First-principles data

1. LaYPt₄Si₄ (space group Cmmm, no. 65), -1% uniaxial strain parallel to [100]: r²SCAN calculated electronic band gap 0.00 eV
2. YZrPt4 (space group F-43m), at 15 GPa: GGA-PBE D(E) averaged from about 0.2 eV below to about 0.2 eV above EF 0.572 states/eV per atom
3. TaNbO5 (space group I4mm): GGA-PBEsol me* 0.38 m0
4. CoPt₃Cu₂ (space group P3m1, no. 156): GGA-PBEsol lattice parameter along the a axis 2.681 Å, unit cell dimension c 12.84 Å, mass density 16.02 g/cm3, average nearest-neighbor distance 2.576 Å, shortest Co–neighbor distance in the first coordination shell 2.496 Å, first-shell Co bond distance (max.) 2.681 Å
5. WTi₃O₈ (space group C2/m, no. 12), -1% isotropic strain within the (001) plane: r²SCAN volume 10.7 Å³/atom
6. MgZn5O6 (space group P3m1), +2% uniaxial strain along [1-100]: HSE06@PBE calculated minimum direct band gap 2.767 eV
7. AgCuV2O4 (space group Cm): r²SCAN largest atomic spin magnetic moment 1.870 Bohr magnetons
8. cubic LaAlO₃, +3% isotropic strain within the (110) plane: GGA-PBE volume 11.6 Å³/atom [observed: unstrained LaAlO3 (Pm-3m): volume 11.08 Å³/atom (diffraction)]
9. In₃PAs₂ (space group I4̄m2, no. 119): HSE calculated minimum direct band gap 0.897 eV [observed: In3PAs2 (alloy, F-43m): band gap 0.7 eV (0 K, transmission edge and photoluminescence)]
10. KLaTi₂O₆ (space group P4/mmm, no. 123), -1.6% isotropic strain within the (001) plane: GGA-PBE (remark: doubtful) me* 0.62 m0
11. Pt₄Zn₃Sn₃ (space group P2/m, no. 10): PET-OMAD-S (machine-learned potential) frequency of the lowest Γ-point optical mode (negative values denote imaginary frequencies) 43.95 cm⁻¹
12. WTe₂, ultrathin sheet, uniaxially strained by -3% along a shortest lattice vector: PET-OMAD-S (machine-learned potential) strain energy per atom 9.758 meV/atom, uniaxial stress (tension positive) -3.031 N/m
13. Rh₂CoPtAl₄ (space group P4/mmm, no. 123): r²SCAN volume 13.1 Å³/atom
14. ordered Ba₀.₅Ca₀.₅TiO₃ (space group Fm3̄m, no. 225): PBEsol+U volume 12.1 Å³/atom
15. Gd₂Y₆Rh₅B₁₂ (space group C2/m, no. 12): PBE+U volume 14.6 Å³/atom
16. Na3BiO4 (space group I-42m): PET-OMat-S (machine-learned potential) frequency of the lowest Γ-point optical mode (negative values denote imaginary frequencies) 135.3 cm⁻¹